{"compound": "TiRu3", "space_group": "Pm-3m", "method": "MS-PBEl", "density of states within about 0.2 eV of the Fermi level [states/eV per atom]": 1.159, "mean Fermi velocity [10⁵ m/s]": 4.375}
{"compound": "SeS2", "space_group": "No. 5", "method": "r²SCAN+D3(BJ)", "lattice constant a [Å]": 7.733, "lattice constant b [Å]": 4.321, "lattice constant c [Å]": 4.604, "density [g/cm³]": 3.089, "mean distance to the nearest neighbour [Å]": 2.116, "mean distance from Se to its 2 nearest neighbours [Å]": 2.236}
{"compound": "CsLaO2", "space_group": "R3m", "method": "PET-MAD-S 1.6 (machine-learned potential)", "remark": "without LO-TO splitting", "top optical phonon [cm⁻¹]": 415}
{"compound": "AgAlS2", "space_group": "No. 156", "system": "ε_biax = +0.75% in the (11-20) plane", "method": "DD-RSH-CAM", "computed band gap [eV]": 3.02, "expt.": "unstrained AgAlS2 (chalcopyrite, I-42d): band gap 3.13 eV"}
{"compound": "AlIn3N2PAs", "space_group": "No. 1", "system": "under uniaxial strain of -2% in the [001] direction", "method": "DFT-HSE06", "remark": "without LO-TO splitting", "top optical phonon [cm⁻¹]": 666}
{"compound": "GeBi2Te4", "space_group": "R3m", "method": "DFT (LDA)", "remark": "without LO-TO splitting", "top optical phonon [cm⁻¹]": 177, "expt.": "GeBi2Te4 (R-3m): highest zone-centre phonon 152 cm⁻¹ (single crystal, 300 K, Raman scattering)"}
{"compound": "Ag4Zn2Ge", "space_group": "No. 65", "method": "PET-OMat-S (machine-learned potential)", "shear modulus (Hill average) [GPa]": 19.69, "Young's modulus (Hill average) [GPa]": 54.44, "Poisson's ratio (Hill average)": 0.383, "longitudinal speed of sound in a polycrystal [km/s]": 3.510, "transverse speed of sound in a polycrystal [km/s]": 1.531, "elastic Debye temperature [K]": 196.7}
{"compound": "ordered Hf0.5Zr0.5Se5", "space_group": "No. 38", "method": "PET-OMAD-S+D3(BJ) (machine-learned potential)", "energy of formation [eV per atom]": -0.68}